formula	space group	system	lab value	functional	remark	highest Γ-point phonon frequency [1/cm]
orthorhombic SiS2	-	uniaxial strain ∥ [100]: +3%, transverse dimensions constant	unstrained SiS2 (bulk chain structure of edge-sharing tetrahedra, Ibam): highest zone-centre phonon 630 cm⁻¹ (Raman)	optPBE-vdW	without LO-TO splitting	594
AlMo	No. 65	-	-	GGA-PBEsol	without LO-TO splitting	363
Ba3NiO4	R-3c	-1.2% uniaxial strain along [11-20]	-	rigid-ion Morse (force field)	without LO-TO splitting	645
FeSi2	P4/mmm	+2% uniaxial strain along [001]	-	GGA-PBEsol	without LO-TO splitting	518
ordered Zn0.25Cd0.75S0.25Se0.5Te0.25	No. 8	uniaxial strain ε = +1% along [010]	-	r²SCAN	without LO-TO splitting	265
CaB2TiO6	R-3c	on the lattice of CaB2HfO6	-	HISS+SOC	without LO-TO splitting	1233
ordered Sn0.3Ge0.7	No. 160	-	-	r²SCAN	without LO-TO splitting	269
As5P3	No. 156	uniaxial strain ε = +3% along [11-20]	-	rVV10	without LO-TO splitting	367
NiIr5	No. 123	(110) in-plane biaxial strain of +1%	-	SevenNet-0 (machine-learned potential)	without LO-TO splitting	162
Al3GaN3As	No. 6	uniaxial strain ε = -0.8% along [100]	-	PET-OMat-S (machine-learned potential)	without LO-TO splitting	719
SnCaSe2	No. 123	-	-	LDA	without LO-TO splitting	193
Ti3MoAl4	C2	-	-	MACE-MPA-0 (machine-learned potential)	without LO-TO splitting	321
CaMgO2	No. 160	at a pressure of 4 GPa	-	AM05	without LO-TO splitting	568
chalcopyrite CuGaSe2	I-42d	+0.8% uniaxial strain along [100]	unstrained CuGaSe2 (I-42d): highest zone-centre phonon 257 cm⁻¹ (polarised infrared reflectivity)	HSE	without LO-TO splitting	246
Ni2CuAl	Pmmm	-	-	r²SCAN	without LO-TO splitting	340
GaZnCa2	No. 225	cell parameters taken from Ca2AuGa	-	HSE	without LO-TO splitting	198
AuCuIn2O4	P-6m2	at 4 GPa	-	HSE	without LO-TO splitting	736
NaRbTeBr4Cl2	No. 5	-	-	HSE12	without LO-TO splitting	258
GaIr	No. 194	-	-	WC	without LO-TO splitting	334
W2Ti3Si2C7	No. 160	-	-	SevenNet-l3i5 (machine-learned potential)	without LO-TO splitting	811
RhNiMo2	No. 65	-	-	PET-OMat-S (machine-learned potential)	without LO-TO splitting	233
4H-Ge	-	(11-20) in-plane biaxial strain of +1.2%	unstrained Ge (diamond cubic, Fd-3m): highest zone-centre phonon 300.5 cm⁻¹ (300 K, micro-Raman spectroscopy)	PET-MAD-S 1.6 (machine-learned potential)	without LO-TO splitting	281
Au2ScHgSi2	No. 187	-	-	PET-OMAD-S (machine-learned potential)	without LO-TO splitting	323
Al2TlCo3	No. 123	-	-	GGA-PBEsol	without LO-TO splitting	392
Ni4W	No. 139	cell parameters taken from WRh4	-	GGA-PBEsol	without LO-TO splitting	156
Sc3SbSe2Te4	No. 160	-	-	rVV10	without LO-TO splitting	242
AuLaMgP2	No. 156	-	-	r²SCAN	without LO-TO splitting	332
hcp Co	P63/mmc	+3% shear strain between [1-100] and [0001]	-	PET-OMat-S (machine-learned potential)	without LO-TO splitting	267
OsRb2O2F4	No. 12	+0.75% [010]/[100] shear strain	-	r²SCAN+D3(BJ)-ATM	without LO-TO splitting	957
TlKO2	No. 164	-	-	SevenNet-0 (machine-learned potential)	without LO-TO splitting	377
Sn3Si2Ge	No. 44	(001) in-plane biaxial strain of -1%	-	r²SCAN	without LO-TO splitting	390
WTiS2Te2	No. 187	-	-	r²SCAN+rVV10	without LO-TO splitting	369